HfInN2 [P4/nmm, no. 129], periodic 4/4 multilayer by DFT (PBEsol) -> volume 12.1 Å³ per atom
AlAg [P-3m1], 4 + 4 superlattice by DFT (PBEsol) -> volume 16.4 Å³ per atom [experiment: AlAg (R-3m): volume 17.18 Å³/atom (diffraction)]
CaNiPdGeSi [P4/nmm, no. 129], periodic 1/1 multilayer by DFT (PBEsol) -> volume 16.3 Å³ per atom
BaPtSnGe2 [I4mm, no. 107] by DFT (PBEsol) -> volume 22.9 Å³ per atom
PdAu [Fd-3m, no. 227], periodic 2/2 multilayer by TPSS -> volume 16.3 Å³ per atom
RuSiTe4 [Pca21, no. 29], periodic 2/2 multilayer by BEEF-vdW -> volume 25.7 Å³ per atom
La2ScGaC [P4/mmm, no. 123] by DFT (PBEsol) -> volume 23.8 Å³ per atom
HfTiBr3Cl3 [P31m, no. 157], periodic 1/1 multilayer by r2SCAN+D3(BJ) -> volume 27.4 Å³ per atom